Simulation summary

CF4 (C2/c, No. 15) was studied in HSE, where its calculated least direct gap equals 12.22 eV and its calculated band gap with spin-orbit coupling equals 12.15 eV.

Within r²SCAN, W2Co3Rh3 (P-6m2, No. 187) is found to have a field gradient Vzz (Co) of -3.49 ×10²¹ V/m², a field gradient's asymmetry (Co) of 0.77, a quadrupole coupling size (Co) of 35.5 MHz, a highest NQR line (Co) of 7.12 MHz, a field gradient Vzz (Rh) of -2.24 ×10²¹ V/m² and a field gradient's asymmetry (Rh) of 0.99.

Within r2SCAN+U, PaZrMoO6 (P-31c) is found to have an electron density of states mass of 18 m_e, an effective density of conduction states at 300 K of 1.9e+21 per cm³, a distance to the next conduction band of its spin of 0.00 eV, a hole mass of 4.7 m_e, a hole density of states mass of 7.1 m_e and an effective density of valence states at 300 K of 4.7e+20 per cm³.

Within r2SCAN+U, Cr3(PO4)2 (P-1, No. 2) is found to have a bulk modulus of 72 GPa.

C6H14Cl2N2O2Pt (Pc, No. 7) was studied in r2SCAN+rVV10, where its volume equals 10 Å³/atom. Experiment gives it a volume of 10.52 Å³/atom (100 K, diffraction).

C16H17ClN2O3 (P-1, No. 2) was studied in HSE, where its calculated band gap equals 3.0 eV.

orthorhombic Mo2NiB2 was studied in r²SCAN, where its states at the Fermi level equals 0.35 per eV per atom.

Sr2AlVO6 (Fm-3m, No. 225) was studied in r²SCAN, where its calculated band gap equals 1.5 eV.

Within HSE, BiNi2InO6 (R3, No. 146) is found to have a calculated least direct gap of 1.61 eV and a calculated band gap with spin-orbit coupling of 1.47 eV.

PrRh3C (Pm-3m, No. 221) was studied in r²SCAN, where its mean Bader basin volume (Pr) equals 16.9 Å³, its mean Bader basin volume (Rh) equals 16.7 Å³ and its mean Bader basin volume (C) equals 8.2 Å³.

Within r2SCAN shifted to the HSE06 gap, Ba2As6O11 (P-1, No. 2) is found to have a refractive index at 589 nm (at 5° from b) of 1.90, a refractive index at 589 nm (at 32° from a) of 1.97 and a refractive index at 589 nm (at 19° from c) of 2.00.

Ti3Nb (I4/mmm, No. 139) was studied in r²SCAN, where its states at the Fermi level equals 1.16 per eV per atom.

Within r²SCAN, CaRuF5 (P2_1/c, No. 14) is found to have a shear modulus of 25.2 GPa, a Young's modulus of 65.4 GPa, a Poisson ratio of 0.30, a density of 3.86 g/cm³, a hydrostatic bulk modulus of 50.4 GPa and a universal anisotropy index of 3.7.

NaEuAs2O7 (C2, No. 5) was studied in r²SCAN, where its mean Bader basin volume (Na) equals 9.3 Å³, its mean Bader basin volume (Eu) equals 15.6 Å³, its mean Bader basin volume (As) equals 7.8 Å³ and its mean Bader basin volume (O) equals 17.6 Å³.

Within r²SCAN, Au4GeP10 (R3m, No. 160) is found to have a states at the Fermi level per eV per atom of its element (Au 5d) of 0.071, a states at the Fermi level per eV per atom of its element (Ge 4s) of 0.083, a states at the Fermi level per eV per atom of its element (Ge 4p) of 0.087 and a states at the Fermi level per eV per atom of its element (P 3p) of 0.075.

YBiWO6 (P-31c) was studied in r²SCAN, where its mean electron effective mass equals 0.82 m_e.